Calculated properties

Compound & Symmetry & System & Theory & Remark & Result & experiment \\
\hline
HfTiV2O8 & Cm & +1.2% biaxial strain in the (010) plane & PBEsol & - & longest distance from Hf to its first shell of neighbours 2.148 Å; strain normal to the (010) plane -0.808 % & - \\
ordered Si0.5Ge2.5N4 & Pm, monoclinic & (001) in-plane biaxial strain of +3% & PBEsol & - & hole mass (harmonic mean over directions) 1.354 m_e & - \\
HfMoSe5 & I4mm & at 2 GPa & WC & - & density of states within about 0.2 eV of the Fermi level 0.599 states/eV per atom & - \\
manganese selenide & P63/mmc, hexagonal & - & PBEsol & not the ground state & net moment 1.9 μB per atom & - \\
boron nitride & - & ultrathin sheet & PBE+D3(BJ) & - & mean in-plane Young's modulus of the sheet 277.4 N/m & - \\
W6PtPd & P4/mmm, tetragonal & - & PET-OMat-S (machine-learned potential) & - & lowest optical phonon at the zone centre (negative if imaginary) 98.41 cm⁻¹ & - \\
CuMgO2 & P-6m2, hexagonal & - & PBE+D3(BJ) & - & largest spin moment on one atom 0.212 μB & - \\
LuLa4Sc3Si4 & C2/m, monoclinic & - & PET-OMAD-S (machine-learned potential) & - & lowest optical phonon at the zone centre (negative if imaginary) -48.86 cm⁻¹ & - \\
Ca5CdO6 & Cm, monoclinic & - & MACE-MPA-0 (machine-learned potential) & - & volume 17 Å³ per atom & - \\
ZrTi2 & P6/mmm, hexagonal & (0001) in-plane biaxial strain of +0.5% & SevenNet-0 (machine-learned potential) & - & energy relative to the unstrained cell 0.168 meV/atom; mean in-plane stress, positive in tension 0.275 GPa & - \\
KLaSn2O6 & P4/mmm, tetragonal & (001) in-plane biaxial strain of +1% & HSE06@PBE & - & computed band gap 3.0 eV & - \\
K4TiSe4 & P-43m, cubic & - & PET-OMAD-S (machine-learned potential) & - & shear modulus (Hill average) 9.03 GPa; Young's modulus (Hill average) 22.98 GPa; elastic constant C11 34.04 GPa; elastic constant C12 8.25 GPa; elastic constant C44 7.09 GPa & - \\
Cs2AuAgCl6 & Fm-3m & - & PBEsol & - & density 4.965 g/cm³; mean distance to the nearest neighbour 2.736 Å; lattice constant a 10.16 Å; mean distance from the Au site to its 6 nearest neighbours 2.516 Å & a = 10.45 Å (diffraction) \\
Sr2Cr2Ti4O13 & C2/m, monoclinic & - & PBE+U & - & net moment 0.0 μB per atom & - \\
alpha-lead(II) oxide & - & - & rev-vdW-DF2 & - & highest zone-centre vibration of the computed cell 395.6 cm⁻¹ & - \\
anti-CdCl2-type cesium oxide & R-3m, rhombohedral & (0001) in-plane biaxial strain of -1.2% & MACE-MPA-0 (machine-learned potential) & - & volume 40 Å³ per atom & unstrained Cs2O (R-3m): volume 33.10 Å³/atom (diffraction) \\
niobium carbide & P63/mmc, hexagonal & same cell size and shape as NbN & PBEsol & - & density of states within about 0.2 eV of the Fermi level 0.528 states/eV per atom & - \\
Hg2BiBr & P3m1 & - & PBEsol+D3(BJ) & - & volume 30 Å³ per atom & - \\
CsLaFeTaO6 & F-43m, cubic & - & r2SCAN & - & net moment 0.5 μB per atom & - \\
PtInTl & F-43m, cubic & - & PBEsol & - & lowest optical phonon at the zone centre (negative if imaginary) 109.0 cm⁻¹ & - \\
SrCoSO2 & P4/mmm, tetragonal & - & PBE & - & density of states within about 0.4 eV of the Fermi level 0.729 states/eV per atom; largest spin moment on one atom 1.951 μB & - \\
In4GaAl2P7 & R3m, rhombohedral & uniaxial strain ∥ [0001]: -3%, transverse dimensions constant & MACE-MPA-0+D3(BJ) (machine-learned potential) & - & energy relative to the unstrained cell 10.03 meV/atom; uniaxial stress, positive in tension -4.618 GPa & - \\
BaSrCrBiO6 & F-43m, cubic & - & PBE & - & net moment 0.1 μB per atom & - \\
cubic Cs3AlF6 & Fm-3m & +1% uniaxial strain along [110] & PBEsol & - & energy relative to the unstrained cell 0.125 meV/atom; uniaxial stress, positive in tension 0.129 GPa & - \\
ordered Ga0.75Al0.25N & Pm, monoclinic & (001) in-plane biaxial strain of -1% & GFN1-xTB (tight binding) & - & volume 13 Å³ per atom & - \\
Sb2Sr2MgFe2O8 & I4/mmm, tetragonal & - & PBE+D3(BJ) & - & volume 13 Å³ per atom & - \\
Cd2ZnSe3 & I-4m2, tetragonal & - & PET-OMAD-S (machine-learned potential) & without LO-TO splitting & top optical phonon 205 cm⁻¹ & - \\
AlBN2 & Pmmn, orthorhombic & - & rev-vdW-DF2 & - & lattice constant a 2.768 Å; lattice constant b 5.426 Å; lattice constant c 5.052 Å; density 2.880 g/cm³; mean distance to the nearest neighbour 1.556 Å & - \\
Hg6Si2O7 & - & sheet, -1.2% uniaxial strain along a shortest lattice vector & PBE & - & computed band gap 2.0 eV & - \\
GdRu2Ge2 & I4/mmm, tetragonal & (001) in-plane biaxial strain of +1% & r²SCAN+rVV10 & - & net moment 1.4 μB per atom & unstrained GdRu2Ge2 (I4/mmm): saturation moment per atom 1.4 μB (in a saturating field, 2 K, vibrating-sample magnetometry) \\
YInGa4Al2N8 & Pm, monoclinic & uniaxial strain ∥ [100]: +2.4%, transverse dimensions constant & PBEsol & - & mean distance to the nearest neighbour 1.959 Å; shortest distance from Y to its first shell of neighbours 2.134 Å; longest distance from Y to its first shell of neighbours 2.238 Å & - \\
Pb3TiZr2O9 & Cmmm, orthorhombic & at 3 GPa & r²SCAN+rVV10 & doubtful & mean electron mass 0.76 electron masses & - \\